r2SCAN gives ordered PbZr0.5Ti0.5O3 [P4/mmm] (remark: doubtful) a conduction-band effective mass of 0.80 m_e.
PBE predicts that zircon (ZrSiO4) ((100) in-plane biaxial strain of +3%) (remark: doubtful) has a conduction-band effective mass of 2.98 m_e.
PBE gives Zr2GeSiO8 [I-4] a conduction-band effective mass of 1.58 m_e.
PBE predicts that ordered Ba0.5Sr0.5TiO3 [Fm-3m] ((001)-plane biaxial strain: +2.4%, cell clamped out of plane) has a conduction-band effective mass of 0.61 m_e.
PBEsol predicts that Mg2HgO3 [P-3m1] has a conduction-band effective mass of 0.21 m_e.
GLLB-SC predicts that ordered Sn0.25Ge0.75O2 [Immm] has a conduction-band effective mass of 0.26 m_e.
PBEsol gives In2GeSiO7 [Cm] (-1% biaxial strain in the (010) plane) a conduction-band effective mass of 0.30 m_e.
PBE gives ordered In0.5GaAl0.5S3 [Cm] a conduction-band effective mass of 0.16 m_e.
PBE predicts that GeSi2O6 [C222] has a conduction-band effective mass of 0.54 m_e.
In the lab, Bi2S3 (Pnma) shows an electron mass of 0.76 m_e (polycrystal, 3.4e+19 carriers per cm³, 295 K). PBE+D3(BJ) gives Bi2S3 [R-3m] a conduction-band effective mass of 0.20 m_e.
PBE gives InScO3 [C2/m] a conduction-band effective mass of 0.43 m_e.
PBEsol gives ordered Ge0.5Si0.5O2 [P2_1/c] ([001] axis strained uniaxially by -0.75%) a conduction-band effective mass of 0.36 m_e.
Experiment gives GeBi4Te7 (P-3m1) an electron mass of 0.27 m_e (conductivity mass, strongly degenerate n-type, reflectivity). LDA predicts that GeBi4Te7 [P-3m1] ((0001)-plane biaxial strain: +3%, cell clamped out of plane) has a conduction-band effective mass of 0.12 m_e.
PBE+D3(BJ) predicts that ordered InSe0.75S0.25 [P3m1] has a conduction-band effective mass of 0.08 m_e.
r2SCAN predicts that ordered In0.5Sc0.25Al0.25N [I-4] has a conduction-band effective mass of 0.32 m_e.
LDA gives HfSi3C4 [P3m1] a conduction-band effective mass of 0.40 m_e.
GFN1-xTB (tight binding) predicts that WMo2S6 [P3m1] ([11-20] axis strained uniaxially by -1%) (remark: doubtful: it relaxed to a cell whose proportions differ from the given one's by over 8%) has a conduction-band effective mass of 0.86 m_e.
GLLB-SC gives MgS [Fm-3m] (using the MgSe cell parameters) (remark: doubtful) a conduction-band effective mass of 0.24 m_e.
PBE+D3(BJ) predicts that As2S3 [P-1] ([100] axis strained uniaxially by -2.25%) has a conduction-band effective mass of 0.75 m_e.
PBEsol+D3(BJ) gives ordered Ga0.25Al0.75As [Pm] (shear strain of +1.5% between the [001] and [100] directions) a conduction-band effective mass of 0.10 m_e.
GLLB-SC gives Sn3SiGe5C9 [P31m] a conduction-band effective mass of 0.34 m_e.
PBEsol gives LaScSi2O7 [C2] ((001) in-plane biaxial strain of -3%) a conduction-band effective mass of 2.16 m_e.
GLLB-SC gives ordered Cd0.75Zn0.25S0.75Se0.25 [Pm] a conduction-band effective mass of 0.15 m_e.
LDA gives BiAlO3 [I4/mcm] a conduction-band effective mass of 0.19 m_e.